1. Sn2S3Se in Cm, ordered Cm structure with 33% unlike-atom pairs: LDA ΔEf -0.48 eV/atom
2. LiIn2 in P-3m1: GGA-PBE ΔEf -0.16 eV/atom
3. K2CuSbCl6 in Fm-3m: GGA-PBEsol ΔEf -1.26 eV/atom
4. MoWS4 in P-6m2: r²SCAN (remark: doubtful: it includes the strain energy of another functional's geometry) ΔEf -0.94 eV/atom
5. Ga2NAs in P3m1: r²SCAN ΔEf -0.20 eV/atom
6. copper zinc tin selenide (Cu2ZnSnSe4) in P4mm: MACE-MPA-0 (machine-learned potential) (remark: doubtful: it includes the strain energy of another functional's geometry) ΔEf -0.05 eV/atom; vs lab value: Cu2ZnSnSe4 (I-4): formation enthalpy = -392 kJ/mol (calorimetry of direct synthesis from the elements)
7. Zr2SiGeO8 in I-4: r²SCAN (remark: doubtful: it includes the strain energy of another functional's geometry) ΔEf -3.11 eV/atom
8. Fe3PtNi in P4mm: GGA-PBEsol ΔEf -0.04 eV/atom